Simulation summary

cubic titanium disulfide / PBEsol / formation enthalpy: -1.3 eV per atom [expt.: TiS2 (P-3m1): formation enthalpy = -407 kJ/mol, or -1.406 eV/atom (powder, thermochemical tables of Kubaschewski et al.)]